Simulation summary

Formula & Space group & System & Method & Volume [Å³ per atom] & experiment \\
\hline
Mg2CdZnO4 & Pm & - & DFT (PBEsol) & 12.9 & - \\
Cd$_{6}$Hg$_{2}$S$_{7}$Se & P3m1 & +2% biaxial strain in the (11-20) plane & Stillinger-Weber (force field) & 25.9 & - \\
C$_{4}$H$_{12}$Cl$_{2}$CoN$_{20}$ & P4nc & at 8 GPa & HSE06 hybrid DFT & 8.4 & C4H12Cl2CoN20 (P4nc) at ambient pressure: volume = 10.23 Å³/atom (153 K, diffraction) \\
Bi$_{2}$MgO$_{4}$ & C2/m & at 1.5 GPa & r²SCAN0+SOC & 14.0 & - \\